Relaxed structures from a DFT study of Fe on B's site in BN (F-43m)

They can include metastable forms and reference structures, such as a clean host or a free molecule. Learned potentials proposed many of the starting structures, and made any amorphous part.

A periodic cell (B63FeN64, charge -1, net moment 4 μB), relaxed in DD-RSH-CAM:
128
Lattice="-7.2194 0 7.2194 0 7.2194 7.2194 -7.2194 7.2194 0" pbc="T T T"
N -2.706 2.706 2.705
N -4.513 4.513 2.705
N -6.32 6.32 2.708
N -8.118 8.118 2.708
B -3.61 3.609 3.61
B -5.417 5.417 3.609
B -7.219 7.219 3.606
B -9.021 9.02 3.609
N -4.513 2.706 4.512
N -6.317 4.512 4.511
N -2.707 4.512 4.512
N -8.122 6.315 4.512
N -4.513 6.317 4.512
N -9.926 8.121 4.512
N -6.316 8.123 4.512
N -8.121 9.926 4.511
B -5.417 3.608 5.418
B -7.219 5.413 5.414
B -3.609 5.418 5.418
B -9.024 7.218 5.414
B -5.415 7.219 5.414
B -10.83 9.02 5.419
B -7.219 9.025 5.414
B -9.021 10.83 5.419
N -6.32 2.709 6.319
N -8.122 4.513 6.315
N -4.513 4.513 6.316
N -9.924 6.315 6.315
N -6.317 6.316 6.316
N -2.712 6.319 6.319
N -11.727 8.118 6.319
N -8.121 8.121 6.316
N -4.515 8.123 6.315
N -9.926 9.925 6.316
N -6.317 9.925 6.314
N -8.119 11.729 6.319
B -7.219 3.604 7.22
B -9.024 5.413 7.22
B -5.414 5.412 7.221
B -10.83 7.219 7.22
B -7.219 7.219 7.22
B -3.609 7.218 7.22
Fe 0 7.219 7.218
B -9.024 9.025 7.221
B -5.415 9.025 7.22
B -10.829 10.828 7.228
B -7.22 10.833 7.221
B -12.606 9.051 7.256
B -9.052 12.606 7.256
N -8.118 2.709 8.117
N -9.926 4.513 8.12
N -6.316 4.513 8.122
N -11.726 6.32 8.118
N -8.121 6.317 8.12
N -4.515 6.315 8.122
N -9.924 8.123 8.122
N -6.318 8.121 8.121
N -2.712 8.118 8.118
N -8.123 9.925 8.122
N -4.513 9.925 8.12
N -11.703 9.954 8.122
N -9.955 11.703 8.122
N -6.32 11.729 8.117
N -13.374 8.273 8.274
N -8.284 13.383 8.274
B -9.022 3.608 9.021
B -10.83 5.417 9.021
B -7.219 5.413 9.026
B -9.024 7.22 9.027
B -5.414 7.218 9.027
B -14.403 9.046 9.048
B -10.823 9.03 9.031
B -7.219 9.025 9.026
B -3.608 9.02 9.021
B -12.628 10.833 9.031
B -9.03 10.824 9.031
B -5.417 10.83 9.021
B -10.835 12.627 9.031
B -7.255 12.611 9.048
B -12.606 7.255 9.052
B -9.052 14.403 9.052
N -8.122 4.512 9.925
N -9.926 6.316 9.924
N -6.316 6.315 9.924
N -8.122 8.123 9.924
N -4.513 8.121 9.924
N -9.926 9.926 9.927
N -6.317 9.926 9.925
N -11.732 11.73 9.927
N -11.702 8.122 9.954
N -13.535 9.952 9.952
N -8.123 11.705 9.952
N -9.956 13.535 9.954
B -9.022 5.417 10.831
B -10.829 7.227 10.83
B -7.219 7.219 10.834
B -12.628 9.029 10.835
B -9.03 9.029 10.825
B -5.417 9.02 10.831
B -14.431 10.828 10.83
B -10.829 10.828 10.83
B -7.227 10.829 10.83
B -12.628 12.628 10.825
B -9.03 12.628 10.835
B -10.829 14.43 10.83
N -8.119 6.32 11.728
N -9.955 8.122 11.703
N -6.32 8.118 11.728
N -11.731 9.927 11.73
N -8.123 9.952 11.705
N -13.535 11.705 11.705
N -9.927 11.73 11.73
N -11.703 13.535 11.703
B -9.053 7.255 12.608
B -10.835 9.03 12.629
B -7.256 9.046 12.613
B -12.628 10.823 12.63
B -9.03 10.833 12.63
B -14.402 12.611 12.612
B -10.823 12.627 12.629
B -12.605 14.402 12.608
N -8.285 8.275 13.382
N -13.373 13.382 13.382
N -9.955 9.954 13.534
N -11.702 11.703 13.534
B -9.052 9.05 14.403
B -10.829 10.828 14.431
B -12.606 12.607 14.403

A periodic cell (B63FeN64, charge -2, net moment 3 μB), relaxed in DD-RSH-CAM:
128
Lattice="-7.2194 0 7.2194 0 7.2194 7.2194 -7.2194 7.2194 0" pbc="T T T"
N -2.705 2.705 2.705
N -4.514 4.513 2.704
N -6.321 6.321 2.711
N -8.117 8.117 2.711
B -3.61 3.609 3.61
B -5.421 5.42 3.607
B -7.219 7.219 3.603
B -9.017 9.017 3.607
N -4.513 2.705 4.513
N -6.319 4.513 4.512
N -2.706 4.513 4.513
N -8.123 6.315 4.513
N -4.514 6.318 4.512
N -9.925 8.12 4.512
N -6.315 8.123 4.513
N -8.12 9.925 4.512
B -5.421 3.606 5.422
B -7.222 5.412 5.414
B -3.606 5.421 5.421
B -9.026 7.217 5.414
B -5.413 7.221 5.414
B -10.832 9.017 5.422
B -7.217 9.025 5.414
B -9.017 10.832 5.422
N -6.321 2.711 6.32
N -8.123 4.513 6.314
N -4.513 4.513 6.317
N -9.925 6.315 6.315
N -6.317 6.317 6.317
N -2.712 6.32 6.32
N -11.727 8.117 6.32
N -8.121 8.121 6.317
N -4.514 8.123 6.315
N -9.925 9.925 6.317
N -6.316 9.924 6.314
N -8.117 11.726 6.32
B -7.219 3.601 7.22
B -9.025 5.412 7.218
B -5.413 5.412 7.223
B -10.837 7.219 7.22
B -7.219 7.219 7.221
B -3.601 7.218 7.22
B -9.026 9.025 7.222
B -5.413 9.025 7.218
B -10.829 10.828 7.233
B -7.22 10.837 7.221
B -12.623 9.034 7.262
B -9.035 12.622 7.262
N -8.117 2.712 8.116
N -9.925 4.513 8.119
N -6.315 4.513 8.122
N -11.726 6.321 8.116
N -8.121 6.317 8.12
N -4.514 6.315 8.122
N -9.925 8.123 8.122
N -6.318 8.12 8.12
N -2.712 8.117 8.116
N -8.123 9.924 8.122
N -4.513 9.925 8.119
N -11.703 9.954 8.122
N -9.955 11.702 8.122
N -6.321 11.726 8.116
N -13.376 8.282 8.283
N -8.282 13.375 8.283
B -9.018 3.605 9.018
B -10.833 5.42 9.018
B -7.217 5.412 9.027
B -9.026 7.221 9.027
B -5.413 7.216 9.027
B -12.624 7.26 9.036
B -14.397 9.033 9.035
B -10.827 9.03 9.032
B -7.221 9.025 9.027
B -3.606 9.017 9.018
B -12.628 10.83 9.032
B -9.031 10.827 9.032
B -5.421 10.832 9.018
B -10.831 12.627 9.032
B -7.261 12.624 9.036
B -9.034 14.397 9.036
N -8.121 4.513 9.924
N -9.925 6.317 9.924
N -6.315 6.315 9.924
N -8.123 8.123 9.924
N -4.513 8.12 9.924
N -9.927 9.927 9.927
N -6.318 9.925 9.924
N -11.731 11.73 9.927
N -11.702 8.122 9.955
N -13.536 9.955 9.955
N -8.122 11.702 9.955
N -9.955 13.535 9.955
B -9.018 5.42 10.834
B -10.829 7.231 10.83
B -7.219 7.219 10.839
B -12.627 9.03 10.832
B -9.031 9.03 10.828
B -5.42 9.017 10.834
B -14.426 10.828 10.83
B -10.829 10.829 10.83
B -7.232 10.829 10.83
B -12.627 12.627 10.828
B -9.031 12.627 10.832
B -10.829 14.426 10.83
N -8.118 6.321 11.725
N -9.955 8.122 11.702
N -6.321 8.117 11.725
N -11.731 9.927 11.73
N -8.123 9.955 11.702
N -13.535 11.702 11.702
N -9.927 11.73 11.73
N -11.702 13.535 11.702
B -9.036 7.261 12.624
B -10.831 9.03 12.629
B -7.262 9.035 12.624
B -12.627 10.827 12.629
B -9.031 10.83 12.629
B -14.397 12.622 12.624
B -10.827 12.627 12.629
B -12.622 14.396 12.624
N -8.286 8.286 13.373
N -13.372 13.371 13.373
N -9.956 9.955 13.535
N -11.702 11.702 13.535
Fe -7.219 7.219 14.433
B -9.035 9.034 14.398
B -10.829 10.828 14.427
B -12.623 12.623 14.398

A periodic cell (B63FeN64, charge -3, net moment 2 μB), relaxed in DD-RSH-CAM with forces of up to 0.20 eV/Å left:
128
Lattice="-7.2194 0 7.2194 0 7.2194 7.2194 -7.2194 7.2194 0" pbc="T T T"
N -2.706 2.706 2.705
N -4.513 4.513 2.705
N -6.321 6.321 2.713
N -8.118 8.117 2.713
B -3.61 3.609 3.614
B -5.421 5.42 3.61
B -7.219 7.219 3.606
B -9.018 9.017 3.61
N -4.513 2.706 4.512
N -6.315 4.512 4.511
N -2.707 4.513 4.512
N -8.122 6.315 4.514
N -4.512 6.315 4.512
N -9.926 8.123 4.512
N -6.316 8.122 4.514
N -8.124 9.925 4.512
B -5.421 3.605 5.419
B -7.22 5.412 5.409
B -3.605 5.42 5.419
B -9.027 7.218 5.41
B -5.412 7.219 5.409
B -10.834 9.017 5.419
B -7.219 9.026 5.409
B -9.018 10.833 5.419
N -6.32 2.714 6.32
N -8.123 4.516 6.316
N -4.513 4.512 6.315
N -9.923 6.316 6.316
N -6.317 6.317 6.317
N -2.712 6.32 6.319
N -11.726 8.117 6.32
N -8.121 8.121 6.317
N -4.515 8.122 6.316
N -9.926 9.925 6.314
N -6.316 9.922 6.316
N -8.119 11.724 6.32
B -7.219 3.603 7.224
B -9.027 5.411 7.224
B -5.411 5.411 7.225
B -10.837 7.219 7.224
B -7.219 7.219 7.225
B -3.602 7.218 7.224
B -9.027 9.026 7.225
B -5.412 9.026 7.224
B -10.829 10.828 7.234
B -7.219 10.835 7.224
B -12.622 9.037 7.263
B -9.036 12.62 7.262
N -8.117 2.714 8.116
N -9.926 4.513 8.123
N -6.316 4.515 8.122
N -11.726 6.321 8.116
N -8.121 6.317 8.12
N -4.515 6.315 8.121
N -9.924 8.122 8.121
N -6.317 8.121 8.12
N -2.712 8.117 8.116
N -8.123 9.923 8.121
N -4.513 9.925 8.123
N -11.702 9.955 8.122
N -9.956 11.702 8.122
N -6.321 11.723 8.116
N -13.375 8.286 8.281
N -8.283 13.371 8.281
B -9.017 3.605 9.015
B -10.834 5.421 9.015
B -7.219 5.411 9.024
B -9.027 7.219 9.024
B -5.412 7.219 9.024
B -12.627 7.257 9.031
B -14.401 9.032 9.031
B -10.826 9.029 9.027
B -7.22 9.026 9.024
B -3.604 9.017 9.015
B -12.628 10.831 9.027
B -9.029 10.826 9.027
B -5.421 10.833 9.015
B -10.832 12.628 9.027
B -7.257 12.625 9.031
B -9.031 14.4 9.031
N -8.123 4.513 9.925
N -9.925 6.315 9.925
N -6.316 6.315 9.922
N -8.122 8.122 9.922
N -4.513 8.122 9.925
N -9.927 9.927 9.926
N -6.315 9.924 9.925
N -11.731 11.731 9.926
N -11.703 8.122 9.954
N -13.536 9.955 9.955
N -8.122 11.702 9.955
N -9.955 13.535 9.954
B -9.018 5.42 10.839
B -10.83 7.229 10.833
B -7.219 7.219 10.841
B -12.629 9.029 10.836
B -9.029 9.029 10.83
B -5.421 9.017 10.839
B -14.429 10.827 10.833
B -10.829 10.829 10.835
B -7.229 10.83 10.833
B -12.629 12.628 10.831
B -9.029 12.628 10.836
B -10.828 14.428 10.833
N -8.118 6.32 11.726
N -9.955 8.124 11.702
N -6.321 8.117 11.726
N -11.731 9.927 11.73
N -8.124 9.955 11.7
N -13.535 11.702 11.7
N -9.927 11.73 11.73
N -11.702 13.533 11.701
B -9.035 7.26 12.623
B -10.832 9.03 12.628
B -7.259 9.038 12.622
B -12.628 10.826 12.627
B -9.03 10.831 12.627
B -14.399 12.619 12.622
B -10.827 12.627 12.628
B -12.623 14.397 12.623
N -8.284 8.287 13.372
N -13.374 13.37 13.372
N -9.956 9.955 13.536
N -11.702 11.701 13.536
Fe -7.219 7.219 14.426
B -9.03 9.032 14.405
B -10.829 10.828 14.433
B -12.628 12.625 14.405

A periodic cell (B63FeN64, net moment 1 μB), relaxed in DD-RSH-CAM with forces of up to 0.11 eV/Å left:
128
Lattice="-7.2194 0 7.2194 0 7.2194 7.2194 -7.2194 7.2194 0" pbc="T T T"
B -3.614 1.805 1.81
B -5.413 3.604 1.81
B -1.806 3.615 1.81
B -3.605 5.413 1.81
N -2.708 2.708 2.709
N -4.511 4.51 2.709
N -6.317 6.316 2.708
N -8.122 8.121 2.708
B -5.416 1.803 3.617
B -3.61 3.609 3.614
B -9.025 5.413 3.614
B -5.413 5.413 3.613
B -1.803 5.416 3.617
B -7.219 7.219 3.61
B -3.613 7.223 3.609
B -9.025 9.025 3.613
B -5.413 9.025 3.614
B -7.216 10.825 3.609
N -4.513 2.706 4.515
N -6.318 4.513 4.512
N -2.706 4.512 4.515
N -8.121 6.317 4.511
N -4.513 6.317 4.512
N -9.925 8.121 4.512
N -6.317 8.121 4.511
N -8.121 9.925 4.512
B -9.032 3.621 5.412
B -5.415 3.612 5.416
B -10.818 5.406 5.412
B -7.22 5.415 5.416
B -3.612 5.415 5.416
B -9.023 7.218 5.416
B -5.415 7.219 5.416
B -10.827 9.023 5.416
B -7.219 9.022 5.416
B -3.621 9.031 5.412
B -9.023 10.826 5.416
B -5.407 10.817 5.412
N -6.323 2.712 6.319
N -8.123 4.515 6.316
N -4.513 4.513 6.317
N -9.924 6.315 6.316
N -6.318 6.317 6.316
N -2.711 6.322 6.319
N -11.727 8.115 6.319
N -8.121 8.12 6.317
N -4.515 8.123 6.316
N -9.925 9.924 6.317
N -6.315 9.923 6.316
N -8.116 11.726 6.319
B -7.223 3.614 7.224
B -9.024 5.414 7.223
B -5.416 5.416 7.221
B -10.825 7.215 7.224
B -7.219 7.219 7.222
B -3.614 7.223 7.224
B -12.611 9.047 7.233
B -9.023 9.022 7.221
B -5.415 9.023 7.223
B -10.829 10.828 7.221
B -7.215 10.824 7.224
B -9.047 12.61 7.233
N -8.126 2.716 8.122
N -9.926 4.513 8.124
N -6.318 4.515 8.122
N -11.723 6.312 8.122
N -8.121 6.317 8.123
N -4.514 6.317 8.122
N -9.924 8.12 8.122
N -6.317 8.12 8.123
N -2.715 8.125 8.122
N -11.717 9.941 8.122
N -8.121 9.923 8.122
N -4.513 9.925 8.124
N -9.941 11.716 8.122
N -6.312 11.722 8.122
N -13.447 8.212 8.22
N -8.211 13.445 8.22
B -5.414 3.615 9.027
B -7.22 5.416 9.028
B -3.615 5.413 9.027
B -12.609 7.228 9.048
B -9.023 7.218 9.028
B -5.416 7.22 9.028
B -14.43 9.049 9.048
B -10.823 9.024 9.027
B -7.218 9.022 9.028
B -9.025 10.822 9.027
B -7.228 12.608 9.048
B -9.048 14.429 9.048
N -8.121 4.515 9.93
N -9.924 6.317 9.93
N -6.317 6.316 9.928
N -11.718 8.121 9.938
N -8.122 8.121 9.928
N -4.515 8.121 9.93
N -13.536 9.94 9.938
N -9.928 9.927 9.922
N -6.317 9.923 9.931
N -11.73 11.73 9.922
N -8.122 11.717 9.938
N -9.94 13.536 9.938
B -7.219 7.219 10.835
B -9.03 9.029 10.821
B -10.829 10.829 10.827
B -7.223 10.832 10.828
B -12.628 12.628 10.821
B -10.825 14.434 10.828
N -8.115 6.323 11.741
N -9.951 8.127 11.708
N -6.323 8.115 11.741
N -11.732 9.925 11.726
N -8.127 9.951 11.707
N -13.531 11.705 11.707
N -9.925 11.732 11.726
N -11.706 13.53 11.708
B -9.064 7.25 12.61
B -7.25 9.065 12.61
B -14.408 12.592 12.61
B -12.593 14.407 12.61
N -8.278 8.28 13.428
N -13.38 13.377 13.428
N -9.957 9.956 13.535
N -11.701 11.7 13.535
Fe -7.219 7.219 14.371
B -9.07 9.07 14.423
B -10.829 10.828 14.436
B -12.588 12.586 14.423

A periodic cell (B63FeN64, net moment 5 μB), relaxed in DD-RSH-CAM with forces of up to 0.16 eV/Å left:
128
Lattice="-7.2194 0 7.2194 0 7.2194 7.2194 -7.2194 7.2194 0" pbc="T T T"
Fe 0 -0.001 0
B -1.805 3.611 1.805
B -3.608 5.414 1.805
N -2.707 2.707 2.706
N -4.512 4.511 2.706
N -6.318 6.318 2.709
N -8.12 8.12 2.709
B -3.61 3.609 3.612
B -9.028 5.41 3.619
B -5.414 5.413 3.612
B -7.219 7.219 3.612
B -9.025 9.024 3.612
B -5.411 9.027 3.619
N -4.513 2.706 4.512
N -6.315 4.511 4.51
N -2.706 4.512 4.512
N -8.122 6.316 4.513
N -4.512 6.315 4.511
N -9.927 8.123 4.51
N -6.317 8.121 4.513
N -8.123 9.926 4.51
B -9.028 3.617 5.412
B -5.414 3.611 5.415
B -10.821 5.41 5.412
B -7.218 5.413 5.415
B -3.612 5.414 5.415
B -9.024 7.22 5.415
B -5.414 7.217 5.415
B -10.827 9.024 5.415
B -7.221 9.024 5.415
B -3.617 9.028 5.412
B -9.024 10.826 5.415
B -5.411 10.821 5.412
N -6.318 2.709 6.317
N -8.122 4.513 6.315
N -4.512 4.511 6.315
N -9.925 6.316 6.315
N -6.317 6.317 6.316
N -2.709 6.317 6.317
N -11.729 8.121 6.317
N -8.121 8.121 6.316
N -4.514 8.122 6.315
N -9.927 9.926 6.315
N -6.316 9.924 6.315
N -8.121 11.729 6.317
B -7.219 3.611 7.22
B -9.024 5.414 7.222
B -5.414 5.414 7.219
B -10.827 7.219 7.22
B -7.219 7.219 7.221
B -3.612 7.218 7.22
B -9.024 9.024 7.219
B -5.414 9.024 7.222
B -12.598 9.059 7.242
B -10.829 10.828 7.223
B -7.22 10.826 7.22
B -9.06 12.598 7.242
N -8.12 2.709 8.119
N -9.927 4.511 8.122
N -6.316 4.513 8.121
N -11.729 6.318 8.119
N -8.121 6.316 8.121
N -4.513 6.316 8.121
N -9.925 8.122 8.121
N -6.317 8.121 8.121
N -2.71 8.119 8.119
N -11.708 9.95 8.122
N -8.122 9.925 8.121
N -4.512 9.926 8.122
N -9.95 11.707 8.122
N -6.319 11.728 8.119
N -13.396 8.261 8.261
N -8.262 13.396 8.261
B -5.411 3.617 9.029
B -7.22 5.414 9.025
B -3.618 5.41 9.029
B -9.024 7.218 9.025
B -5.414 7.22 9.025
B -10.821 9.028 9.029
B -7.219 9.024 9.025
B -3.611 9.023 9.025
B -9.028 10.82 9.029
B -5.415 10.827 9.025
B -12.597 7.24 9.062
B -14.417 9.06 9.061
B -7.241 12.597 9.061
B -9.061 14.417 9.062
N -8.123 4.511 9.925
N -9.927 6.315 9.925
N -6.316 6.315 9.924
N -11.707 8.122 9.95
N -8.123 8.122 9.924
N -4.512 8.122 9.925
N -9.927 9.927 9.925
N -6.316 9.926 9.925
N -13.536 9.95 9.95
N -11.731 11.73 9.925
N -8.122 11.707 9.95
N -9.951 13.535 9.95
B -9.024 5.414 10.828
B -10.829 7.222 10.83
B -7.219 7.219 10.828
B -9.029 9.028 10.822
B -5.415 9.023 10.828
B -14.435 10.829 10.83
B -10.829 10.828 10.831
B -7.223 10.828 10.83
B -12.629 12.629 10.822
B -10.829 14.435 10.83
N -8.12 6.318 11.727
N -9.95 8.122 11.707
N -6.318 8.12 11.727
N -11.732 9.925 11.731
N -8.123 9.949 11.707
N -13.535 11.708 11.707
N -9.926 11.731 11.731
N -11.708 13.535 11.707
B -9.06 7.241 12.599
B -7.242 9.059 12.599
B -14.416 12.598 12.599
B -12.598 14.416 12.599
N -8.261 8.261 13.396
N -13.397 13.396 13.396
N -9.95 9.95 13.535
N -11.708 11.707 13.535
B -9.06 9.059 14.416
B -10.829 10.828 14.436
B -12.598 12.597 14.416

A periodic cell (B63FeN64, charge +2, net moment 3 μB), relaxed in HSE06 with forces of up to 0.12 eV/Å left:
128
Lattice="-7.2194 0 7.2194 0 7.2194 7.2194 -7.2194 7.2194 0" pbc="T T T"
B -1.864 1.862 0.005
B -3.611 3.607 0.006
B -5.358 5.352 0.005
B -1.854 0.022 1.838
B -3.623 1.809 1.813
B -0.025 1.854 1.84
B -1.814 3.62 1.813
B -7.197 5.36 1.84
B -3.599 5.404 1.813
B -5.369 7.192 1.838
N -2.711 2.707 2.705
N -4.511 4.507 2.705
N -6.318 6.313 2.702
N -8.124 8.12 2.702
B -3.611 0.008 3.608
B -5.413 1.806 3.606
B -1.815 1.811 3.615
B -7.211 3.607 3.608
B -3.611 3.607 3.61
B -0.011 3.607 3.608
B -9.025 5.412 3.618
B -5.407 5.403 3.614
B -1.81 5.408 3.606
B -7.221 7.217 3.616
B -3.611 7.206 3.608
B -5.417 9.021 3.618
N -4.513 2.705 4.509
N -6.317 4.511 4.508
N -2.709 4.509 4.509
N -8.122 6.316 4.506
N -4.515 6.313 4.508
N -9.927 8.12 4.508
N -6.319 8.118 4.506
N -8.125 9.922 4.508
B -5.372 0.004 5.376
B -7.215 1.85 5.374
B -3.602 1.808 5.404
B -9.029 3.621 5.413
B -5.41 3.617 5.404
B -1.813 3.597 5.404
B -10.817 5.408 5.413
B -7.219 5.415 5.415
B -3.62 5.406 5.404
B -9.023 7.218 5.415
B -5.419 7.215 5.415
B -1.85 7.21 5.376
B -7.222 9.018 5.415
B -3.624 9.025 5.413
B -5.412 10.812 5.413
B -7.226 12.583 5.374
N -6.318 2.713 6.312
N -8.124 4.512 6.313
N -4.514 4.511 6.312
N -9.926 6.314 6.313
N -6.319 6.315 6.312
N -2.715 6.314 6.312
N -11.726 8.119 6.312
N -8.123 8.118 6.312
N -4.515 8.119 6.313
N -9.928 9.923 6.312
N -6.318 9.921 6.313
N -8.123 11.72 6.312
B -5.372 1.848 7.185
B -7.223 3.624 7.219
B -3.611 3.607 7.199
B -9.023 5.415 7.221
B -5.42 5.416 7.216
B -1.851 5.366 7.185
B -10.816 7.215 7.219
B -7.221 7.217 7.218
B -3.626 7.218 7.219
B -9.022 9.017 7.216
B -5.419 9.018 7.221
B -7.219 10.81 7.219
N -8.128 2.717 8.119
N -9.927 4.511 8.122
N -6.319 4.513 8.118
N -11.723 6.309 8.119
N -8.123 6.315 8.12
N -4.516 6.315 8.118
N -9.926 8.118 8.118
N -6.319 8.118 8.12
N -2.719 8.124 8.119
N -11.72 9.937 8.125
N -8.123 9.92 8.118
N -4.515 9.922 8.122
N -9.941 11.715 8.125
N -6.313 11.716 8.119
N -13.429 8.232 8.22
N -8.232 13.421 8.22
B -5.418 3.622 9.022
B -7.223 5.417 9.023
B -3.626 5.413 9.022
B -9.021 7.215 9.022
B -5.42 7.219 9.022
B -10.816 9.02 9.022
B -7.219 9.016 9.023
B -9.024 10.811 9.022
B -5.408 10.813 9.032
N -8.123 4.513 9.927
N -9.925 6.314 9.927
N -6.319 6.315 9.926
N -11.721 8.124 9.932
N -8.123 8.118 9.926
N -4.517 8.119 9.927
N -13.534 9.937 9.933
N -9.928 9.924 9.922
N -6.318 9.92 9.927
N -11.733 11.729 9.922
N -8.127 11.716 9.933
N -9.939 13.529 9.932
B -5.415 5.41 10.817
B -7.221 7.217 10.822
B -9.027 9.023 10.817
B -10.831 10.826 10.826
N -8.12 6.317 11.735
N -9.944 8.125 11.715
N -6.322 8.117 11.735
N -11.734 9.923 11.725
N -8.128 9.941 11.713
N -13.533 11.711 11.713
N -9.927 11.73 11.725
N -11.718 13.528 11.715
N -8.254 8.255 13.447
N -13.407 13.398 13.447
N -9.952 9.948 13.531
N -11.71 11.705 13.531
Fe -7.221 7.217 14.423

A periodic cell (B63FeN64, charge +2, net moment 1 μB), relaxed in HSE06:
128
Lattice="-7.2194 0 7.2194 0 7.2194 7.2194 -7.2194 7.2194 0" pbc="T T T"
B -1.851 1.85 0.015
B -3.611 3.607 0.005
B -5.371 5.364 0.015
Fe -7.221 7.217 0.02
B -1.852 0.021 1.845
B -3.62 1.81 1.81
B -0.023 1.855 1.848
B -1.814 3.618 1.81
B -7.2 5.359 1.848
B -3.602 5.404 1.81
B -5.37 7.192 1.845
N -2.71 2.706 2.704
N -4.512 4.508 2.704
N -6.318 6.313 2.704
N -8.124 8.121 2.704
B -3.612 0.007 3.608
B -5.409 1.809 3.599
B -1.814 1.81 3.616
B -7.212 3.605 3.609
B -3.611 3.607 3.607
B -0.011 3.608 3.609
B -9.025 5.41 3.619
B -5.408 5.404 3.616
B -1.813 5.405 3.599
B -7.221 7.217 3.619
B -3.61 7.207 3.609
B -5.417 9.023 3.619
N -4.512 2.706 4.507
N -6.316 4.51 4.507
N -2.71 4.508 4.507
N -8.123 6.315 4.507
N -4.513 6.313 4.507
N -9.928 8.121 4.507
N -6.319 8.119 4.507
N -8.125 9.923 4.507
B -5.376 0.021 5.371
B -7.2 1.847 5.368
B -3.602 1.809 5.404
B -9.026 3.617 5.414
B -5.409 3.618 5.404
B -1.814 3.596 5.404
B -10.822 5.411 5.415
B -7.218 5.415 5.414
B -3.62 5.405 5.404
B -0.022 5.367 5.368
B -9.024 7.219 5.415
B -5.418 7.215 5.415
B -1.846 7.193 5.371
B -7.223 9.018 5.414
B -3.62 9.023 5.415
B -5.415 10.816 5.414
N -6.315 2.712 6.309
N -8.123 4.511 6.313
N -4.513 4.51 6.31
N -9.928 6.315 6.313
N -6.318 6.315 6.313
N -2.712 6.311 6.31
N -11.73 8.122 6.31
N -8.123 8.119 6.312
N -4.513 8.118 6.313
N -9.929 9.923 6.31
N -6.319 9.922 6.313
N -8.127 11.721 6.309
B -5.37 1.851 7.19
B -7.221 3.622 7.217
B -3.611 3.607 7.204
B -9.024 5.415 7.22
B -5.418 5.415 7.215
B -1.852 5.363 7.19
B -10.819 7.217 7.217
B -7.221 7.217 7.218
B -3.623 7.217 7.217
B -9.024 9.018 7.215
B -5.418 9.018 7.22
B -7.221 10.811 7.217
N -8.127 2.713 8.121
N -9.929 4.51 8.12
N -6.318 4.511 8.117
N -11.73 6.312 8.119
N -8.123 6.315 8.118
N -4.513 6.315 8.117
N -9.928 8.118 8.117
N -6.318 8.119 8.118
N -2.712 8.121 8.119
N -11.721 9.938 8.121
N -8.123 9.922 8.117
N -4.513 9.923 8.12
N -9.94 11.715 8.121
N -6.315 11.72 8.121
N -13.448 8.228 8.202
N -8.213 13.425 8.202
B -5.416 3.621 9.024
B -7.223 5.415 9.021
B -3.623 5.412 9.022
B -9.024 7.215 9.02
B -5.418 7.219 9.02
B -10.819 9.021 9.022
B -7.218 9.018 9.021
B -9.025 10.812 9.024
B -5.408 10.815 9.03
N -8.126 4.511 9.924
N -9.928 6.313 9.924
N -6.319 6.315 9.923
N -11.724 8.121 9.932
N -8.123 8.118 9.923
N -4.513 8.121 9.924
N -13.537 9.938 9.935
N -9.927 9.922 9.924
N -6.316 9.922 9.924
N -11.734 11.731 9.924
N -8.124 11.714 9.935
N -9.937 13.532 9.932
B -5.418 5.412 10.818
B -7.221 7.217 10.816
B -9.024 9.021 10.818
B -10.831 10.826 10.828
N -8.125 6.312 11.726
N -9.935 8.121 11.721
N -6.316 8.121 11.726
N -11.733 9.923 11.729
N -8.124 9.935 11.718
N -13.537 11.718 11.718
N -9.928 11.729 11.729
N -11.726 13.532 11.721
N -8.202 8.214 13.455
N -9.938 9.936 13.534
N -11.723 11.717 13.534
N -13.459 13.439 13.455
